At the PBEsol level, hcp Hf (P = 1.5 GPa) shows a change in volume of -1.266 %. At the PBEsol level, CuAu-ordered Ga2AsSb (constrained to the Al2AsSb lattice) shows a mean distance to the nearest neighbour of 2.538 Å and a mean distance from the Ga site to its 4 nearest neighbours of 2.567 Å. When ZnMn3N (Pm-3m) is measured, the ordered moment is 0.617 μB (cubic, for Mn, 4.2 K, Mn I site). According to r²SCAN, ZnMn3N (Pm-3m, cubic) has a density of states within about 0.2 eV of the Fermi level of 0.526 states/eV per atom, a spin polarisation near the Fermi level of -22.34 % and a largest spin moment on one atom of 3.056 μB. At the PBE level, In2Mn2N3Cl3 (P-6m2) (on the lattice of Y2Mn2N3Cl3) shows a net moment of 0.7 μB per atom. According to GW (G0W0@PBE), HfSSe (P3m1, trigonal) has a theoretical smallest direct gap of 2.442 eV. According to PBEsol+D3, Zn2SeTe (Pmn21, orthorhombic) has a transverse speed of sound in a polycrystal of 1.902 km/s and an elastic Debye temperature of 217.4 K. When GaP (P63mc) is measured, the band gap is 2.19 eV (nanostructure, film, 10 K, photoluminescence excitation). At the TASK level, wurtzite GaP shows a theoretical band gap of 2.2 eV. At the MACE-MPA-0 (machine-learned potential) level, InB3N4 (P-6m2, hexagonal) (remark: doubtful: it includes the strain energy of another functional's geometry) shows an energy of formation of 1.0 eV per atom. At the HSE06@PBE level, AlGaPbTe4 (I222, orthorhombic) (remark: doubtful) shows a theoretical band gap of 1.5 eV. At the SevenNet-0 (machine-learned potential) level, SrCaCo2O4 (I4/mmm) shows an elastic constant C44 of 33.61 GPa, a Poisson's ratio (Hill average) of 0.314, a longitudinal speed of sound in a polycrystal of 5.429 km/s, a transverse speed of sound in a polycrystal of 2.825 km/s and an elastic Debye temperature of 399.2 K. At the LDA (VWN) level, YIn2N3 (C2/c) (-3% biaxial strain in the (001) plane) shows a theoretical smallest direct gap of 1.209 eV. At the LDA level, NbLuSr2O6 (Amm2, orthorhombic) shows an energy of formation of -3.5 eV per atom.